formula & symmetry & expt. & functional & formation energy [eV per atom] \\
\hline
Sr16AgZr7O32 & P-1 & - & r²SCAN0 & -3.19 \\
Zr2Ni7 & Fmmm & Zr2Ni7 (C2/m): formation enthalpy = -365.4 kJ/mol (298 K, direct synthesis calorimetry) & r2SCAN meta-GGA & -0.39 \\
GeSb$_2$O$_6$ & P312 & - & r²SCAN+D4 & -1.56 \\
Ni2FeO2(BO3) & Pbam & - & r²SCAN+U & -1.80 \\
SnMo$_2$O$_8$ & P$\bar{3}$m1 & - & HSE06 hybrid DFT & -1.83 \\
Pd$_8$InB & P$\bar{3}$1m & - & r2SCAN meta-GGA & -0.35 \\
Hf$_{21}$TlGeC$_{14}$Sb$_{13}$ & R3 & - & r2SCAN meta-GGA & -0.79 \\
Ca$_{15}$PtSn$_{16}$O$_{48}$ & P1 & - & B3LYP & -2.28 \\
monoclinic LaTaO4 & P21/c & - & r²SCANh & -3.55 \\
Y$_2$CrO$_6$ & Pnma & - & r2SCAN meta-GGA & -3.04 \\
Ba4Zr3O8Se2 & I4/mmm & - & r2SCAN meta-GGA & -3.25 \\
CsCa4Ta4VO16 & P21/c & - & r2SCAN meta-GGA & -3.19 \\